compound  space group  system  method  remark  result  expt.
Pb2MgI6  P-31m  -  PET-OMAD-S+D3(BJ) (machine-learned potential)  -  mean atomic volume 36.1 Å³ per atom  -
Hg2Cd3SSe4  Imm2  -  DFT-PBEsol  -  modulus of rigidity (Hill average) 15.31 GPa; E_VRH 41.93 GPa; ν (Hill average) 0.369; polycrystalline longitudinal sound velocity 3.363 km s⁻¹; shear sound speed (polycrystalline) 1.533 km s⁻¹; Debye temperature derived from elastic moduli 170.1 K  -
SrCu4As2  R-3m  -  HSE12s  -  mean atomic volume 17.4 Å³ per atom  volume = 17.08 Å³/atom (diffraction)
ZrTa5C6  P-3m1  -  vdW-DF-cx  -  DOS within ~0.4 eV of E_F 0.302 states/eV per atom  -
ordered Cu3Te1.5Se0.5  R3  -  MACE-MPA-0 (machine-learned potential)  -  bulk modulus B 54 GPa  -
full-Heusler Ba2AuSb  -  +4.5% biaxial strain parallel to (001)  DFT (LDA)  -  mean atomic volume 34.4 Å³ per atom  -
MgCdSeS  Pmm2  -0.75% biaxial strain parallel to (001)  HSE03  -  lowest ω_opt(Γ) (< 0 if imaginary) 36.69 1/cm  -
YIrAl4Si2  P4/mmm  -  DFT (r2SCAN)  -  DOS within ~0.2 eV of E_F 0.275 states/eV per atom  -
Lu2TiCo3  P2/m  -  DFT (r2SCAN)  doubtful  DOS within ~0.4 eV of E_F 0.444 states/eV per atom; electron spin polarization in an energy window around E_F 25.94 %; max. atomic spin moment m_s 1.257 μ_B  -
Ca4Au2BiP  P2/m  -  PET-OMat-S (machine-learned potential)  without LO-TO splitting  maximum zone-center phonon frequency (no LO-TO splitting) 218 1/cm  -
ZrNbAlC  P-3m1  -  DFT-PBEsol  -  bulk modulus B 154 GPa  -
ordered SrS0.75Se0.25  P4/mmm  at a pressure of 0.5 GPa  DFT (r2SCAN)  -  unit-cell parameter a 4.303 angstrom; c 12.16 angstrom; D_calc 3.877 g/cm³; mean nearest-neighbour (NN) spacing 3.011 angstrom; mean bond length between the Sr site and its 6 nearest neighbours 3.042 angstrom  -
BaMnGa2Ge  P4/mmm  -  DFT-PBEsol  -  heat of formation -0.39 eV atom⁻¹  -
CaAg2Te2  P-3m1  -  AM05  -  electron band mass 0.12 m_e  -
Ba2Ni3  P-3m1  -  DFT-PBEsol  -  heat of formation -0.06 eV atom⁻¹  -
ordered Sn0.375Si0.125Ge0.5  Amm2  -  TM  -  DOS within ~0.2 eV of E_F 0.070 states/eV per atom  -